Crystal; Space group; Case; experiment; Functional; Remark; Mean electron mass [electron masses]
Ba2SrPbTe4; P2/m; -; -; N12; doubtful; 0.40
alpha-B; R-3m; +1.6% uniaxial deformation along [11-20], cell otherwise fixed; unstrained B (β-rhombohedral, R-3m): electron mass = 4.5 m_e; TASK; -; 0.53
MgZrCoIn; F-43m; lattice parameters set to MgZrIrIn values; -; r2SCAN+rVV10; -; 1.39
GeH3Cl; Cmc21; -; -; rev-vdW-DF2; -; 0.54
Y2SnTe4; P-1; chemically ordered, P-1; -; WC; -; 0.46
Rb2TiWN4; I-4; +1% isotropic strain within the (001) plane; -; HSE06; -; 0.54
Sn3As4; P-43m; at 3 GPa; -; PBEsol; -; 0.24
KLaZr2O6; C2/m; -; -; PBEsol; -; 0.59
C2H4N4; P21/c; at 1 GPa; -; optB88-vdW; doubtful; 1.39
SrHgGeSe4; Ama2; -; -; PBEsol; -; 0.45
InGa2Al3As6; P3m1; ε_[11-20] = -1.6%, uniaxial; -; PBEsol; -; 0.06
Sc2InAgSe4; P2/m; -; -; HSE06; doubtful: the gap is so narrow that the bands may be inverted; 0.63
C3H3N7S3; P-1; at 3 GPa; -; r2SCAN+rVV10; doubtful; 0.87
S; C2/c; at 4 GPa; -; rev-vdW-DF2; -; 0.69
SrAsH; R3m; -; -; PBEsol+D3; -; 0.35
C6Cl6; P21/c; -0.5% isotropic strain within the (100) plane; -; HSE06+D3; doubtful; 3.77
C14H4Se12; P-1; lattice parameters set to C14H4S12 values; -; rVV10; -; 1.79
CaV2O6; C2/m; -1.5% uniaxial deformation along [010], cell otherwise fixed; -; LDA; doubtful; 2.03
BaGdO6I; P312; -; -; HSE06; -; 0.58
Al6Si5; R-3c; -; -; SCAN; -; 0.24
hafnon (HfSiO4); -; ε_[001] = -0.5%, uniaxial; -; HSE06; -; 2.99
InGaZnO4; R3m; +4.5% shear strain between [11-20] and [1-100]; unstrained InGaZnO4 (R-3m): electron mass = 0.2 m_e (Seebeck coefficient against carrier density); PBEsol; -; 0.19
Sr2CaNAs; Imma; -; -; r2SCAN; -; 0.21
BeCd3S4; I-42m; -; -; r2SCAN; -; 0.20